Crystal; Symmetry; System; Method; Remark; Result; experimental value
AsCrF6; R-3; -; HSE; -; volume per atom 14 Å3/atom; -
1T-HfSe2; P-3m1; -; GW (G0W0@HSE06); -; calculated bandgap energy 1.3 eV; band gap = 1.13 eV (1T octahedral layered)
Li6S2Se; I4/mmm; -1.5% (001) biaxial strain; r²SCAN; without LO-TO splitting; highest-frequency Γ mode without LO–TO splitting 491 cm^-1; -
Rb2NaNbSe4; I-42m; -; SevenNet-0 (machine-learned potential); -; "single-crystal elastic constant C44 1.46 GPa; Poisson's ratio from the Hill-averaged bulk and shear moduli 0.368"; -
Na2YAsO4; P2/m; -; HSE; -; CBM effective mass 0.46 m_e; -
Na3MnH6; R-3; -3.6% (11-20) biaxial strain; r2SCAN+rVV10; -; net spin moment 0.2 μ_B/atom; -
MoW2N6; C222; at 1 gigapascals; GGA-PBEsol; -; volume per atom 21 Å3/atom; -
Zn4CdS5; I-4m2; -; r²SCAN; -; "wavenumber of the lowest-lying optical phonon at the Brillouin zone centre (negative if imaginary) 51.20 cm^-1; average lattice thermal conductivity at 300 K 13.25 W/m·K; κL perpendicular to c at 300 K 14.84 W/m·K; Tr(κL)/3 at 300 K with zero isotopic mass variance 14.02 W/m·K"; -